Compound  Symmetry  Case  Theory  Remark  Result  experiment
monoclinic MoVTi₃(311) surface  C2/m, No. 12  -  r2SCAN  -  work function Φ 4.37 eV  -
tetragonal BiIn  P4/nmm, No. 129  scheme: MBD-FI, parts: layers  HSE06+TS (on r²SCAN+rVV10's structures)  -  HSE06+TS exfoliation energy 43.0 meV/Å^2  -
Li4CrO4  Cmcm  -  r²SCAN+U  the magnetic order is undecided  net magnetization 0.22 Bohr magnetons per atom  -
tetradymite-type Sb2Te2Se  R-3m  -  r²SCAN+rVV10  -  density ρ 6.18 g/cm3; energy relative to the most stable decomposition products -12 meV per atom; cohesive energy Ec 2.86 eV per atom  -
rhombohedral Fe₂Mn₃(101̄4) surface  R3̄m, No. 166  -  r2SCAN  -  specific surface energy 1.80 J m-2  -
Sr2CaWO6  P21/c  -  HSE06 with spin-orbit coupling where it matters, over all directions  -  conduction-band effective mass 1.17 mₑ  -
orthorhombic CoMoTi₄  Cmmm, No. 65  -  r2SCAN  -  net magnetization 0.53 Bohr magnetons per atom  -
Cd2SnGeP4  I-4  temperature: 300, carriers: electrons, doping: 19  r2SCAN  -  effective energy of the polar optical phonons 37 meV; longitudinal modulus used as AMSET input 116 GPa  -
orthorhombic Cd₄Se₃S  Pmn2₁, No. 31  -  r2SCAN  -  ΔEf -0.77 eV per atom  -
tetragonal CuHfSiAs(111) surface  P4/nmm, No. 129  -  r²SCAN+rVV10  -  specific surface energy 1.77 J m-2  -
orthorhombic OsMg₂Y₃(001) surface  Cmmm, No. 65  -  r2SCAN  -  specific surface energy 0.85 J m-2  -
monoclinic GeSeS  P2₁/c, No. 14  -  HSE06  -  calculated minimum vertical gap between the valence and conduction bands 3.07 eV; calculated energy gap including spin-orbit interaction 2.83 eV  -
FeOCl-type ZrNI(001) surface  -  -  r²SCAN+D4  -  specific surface energy 0.09 J m-2  -
monoclinic Sc₄YLa₃O₁₂(100) surface  Pm, No. 6  -  r2SCAN  -  specific surface energy 1.38 J m-2  -
defect chalcopyrite Ga₂ZnS₄  -  -  r²SCAN+rVV10  -  ΔEf -0.89 eV per atom  -
orthorhombic ZnBa₂Se₃  Pnma, No. 62  -  r²SCAN+rVV10  -  modulus of rigidity 24 GPa; Young's modulus E 61 GPa  -
rhombohedral Mo₈WY₇F₄₈  R3̄, No. 148  -  r²SCAN+U  -  density ρ 3.87 g/cm3; energy relative to the most stable decomposition products 49 meV per atom  -
monoclinic ZnCu₂GeTeS₃  Cm, No. 8  -  r2SCAN  -  calculated minimum vertical gap between the valence and conduction bands 0.44 eV  -
monoclinic Ge₂SiSe₆  C2/c, No. 15  -  r²SCAN+rVV10  -  mean atomic volume 27.0 Å3/atom  -
ZrAuZn2  Cmcm  (110) surface  r2SCAN  -  specific surface energy 1.23 J m-2  -
rhombohedral In₃YS₆  R3, No. 146  -  HSE06  -  calculated minimum vertical gap between the valence and conduction bands 2.20 eV; calculated energy gap including spin-orbit interaction 2.06 eV  -
Pd3Au2Bi  P-3m1  -  r2SCAN  -  ΔEf -0.17 eV per atom  -
Ba8HfTi7O24  I4/mmm  -  HSE06  -  calculated band gap 3.28 eV  -
HgPb4  R-3m  -  r2SCAN  -  net magnetization 0.00 Bohr magnetons per atom  -
monoclinic Pt₂YLi₃(100) surface  C2/m, No. 12  -  r2SCAN  -  specific surface energy 0.86 J m-2  -
α-HgS(112̄0) surface  -  -  r²SCAN+rVV10  -  specific surface energy 0.37 J m-2  -
orthorhombic CuY₂CsS₄  Cmcm, No. 63  -  r²SCAN+rVV10  -  modulus of rigidity 35 GPa; Young's modulus E 88 GPa  -
tetragonal Ga₂SiSe  I4̄2d, No. 122  -  r²SCAN+rVV10  -  net magnetization 0.00 Bohr magnetons per atom  -
Pt5AgSi  P4/mmm  (001) surface  the study of adsorption in the RPA (on RPBE's orbitals and structures)  -  E_top − E_other for CO (RPA, most favorable other site) -0.24 eV; ΔE_RPA (top − best non-top site) for H adsorption 0.05 eV  -
In₂Te₅(I)  -  -  r²SCAN+rVV10  -  mean atomic volume 35.2 Å3/atom  In2Te5 (C2/c): volume = 35.19 Å³/atom (diffraction)
NiGa2Se4  P-3m1  -  r2SCAN  -  ΔEf -0.62 eV per atom  -
monoclinic MgBa₂Li₆(401̄) surface  C2/m, No. 12  -  r²SCAN+rVV10  -  specific surface energy 0.50 J m-2  -